First-principles data

Compound; Space group; Case; Functional; Remark; Highest zone-center phonon frequency [cm⁻¹]; expt.
GaB₄N₃P₂; Cm, #8; -; r2SCAN; without LO-TO splitting; 1246; -
CsRb₂KS₂; P4̄m2, #115; uniaxial strain ∥ [100]: +3.6%; PBEsol; without LO-TO splitting; 176; -
Li₇O₂Cl₃; I4/mmm, #139; -; PET-OMat-S (machine-learned potential); without LO-TO splitting; 584; -
Sc₃In₃AlN₇; R3m, #160; -; PBEsol; without LO-TO splitting; 642; -
In4P3As; P3m1; +2.4% uniaxial strain along [0001], other dimensions held; PET-MAD-S 1.6 (machine-learned potential); without LO-TO splitting; 318; -
CuAu-I ordered InGaAs₂; P4̄m2, #115; -; PBEsol; without LO-TO splitting; 240; -
ScSnSbTe₄; R3m, #160; uniaxial strain ∥ [0001]: +2%; r2SCAN+rVV10; without LO-TO splitting; 233; -
LaYPt₂; Amm2, #38; under biaxial strain of +0.8% in the (001) plane; r2SCAN; without LO-TO splitting; 151; -
ZrPbO₄; I4̄m2, #119; -; SevenNet-l3i5 (machine-learned potential); without LO-TO splitting; 581; -
CaAg₄P₂; Cmmm, #65; -; r2SCAN; without LO-TO splitting; 395; -
Ti₂W; I4/mmm, #139; under biaxial strain of +3% in the (001) plane; HISS; without LO-TO splitting; 310; -
Ba2SrCu3O6; C2/m; +2.4% biaxial strain in the (100) plane, other dimensions held; PET-OMAD-S (machine-learned potential); without LO-TO splitting; 384; -
HgBiOTe; C2, #5; -; PBEsol; without LO-TO splitting; 387; -
LaCoNiP₂; I4̄m2, #119; -; PET-OMat-S (machine-learned potential); without LO-TO splitting; 331; -
Nb₅Ni; Cmmm, #65; +2% (001) biaxial strain, out-of-plane dimension fixed; r2SCAN; without LO-TO splitting; 234; -
Rb₂SiP₂; Ibam, #72; -; r2SCAN; without LO-TO splitting; 479; -
Ca₂TlIO₆; R3, #146; -; AM05; without LO-TO splitting; 592; -
Sn₂S₃Se; C2/m, #12; -; rVV10; without LO-TO splitting; 302; -
Ba2AuP; R3m; -; PET-OMAD-S (machine-learned potential); without LO-TO splitting; 202; -
GaGe₂Sb; I4̄2d, #122; -; r2SCAN; without LO-TO splitting; 276; -
Ga₄N₂PAs; P4̄2m, #111; -; r2SCAN; without LO-TO splitting; 486; -
Pt₅Au; P4/mmm, #123; -; HSE06; without LO-TO splitting; 186; -
K2TeI6; Fm-3m; -; HSE06; without LO-TO splitting; 162; -
CsK₃Au₂P₂; Pm, #6; -; PBEsol; without LO-TO splitting; 316; -
Ge₃SeTe₂; P3m1, #156; -; r2SCAN; without LO-TO splitting; 194; -
Ti₃Si₄C₇; R3m, #160; under biaxial strain of -1% in the (101̄0) plane; PBEsol; without LO-TO splitting; 863; -
Ta2W2S7Se; P3m1; -; rVV10; without LO-TO splitting; 373; -
ScAlN₂; Amm2, #38; -; PBEsol; without LO-TO splitting; 729; -
ScSbNi₂O₆; R3, #146; -1.5% (112̄0) biaxial strain, out-of-plane dimension fixed; SevenNet-l3i5 (machine-learned potential); "not the ground state; without LO-TO splitting"; 688; unstrained ScSbNi2O6 (R3): highest zone-centre phonon = 723 cm⁻¹ (polycrystal, unpolarised Raman)
GeS; P3m1, #156; under biaxial strain of +1% in the (0001) plane; rev-vdW-DF2; without LO-TO splitting; 334; -
HfRuGa5; P4/mmm; -; HSE06; without LO-TO splitting; 277; -
Pt₂Si; I4/mmm, #139; under biaxial strain of -2.4% in the (100) plane; HSE06; without LO-TO splitting; 364; -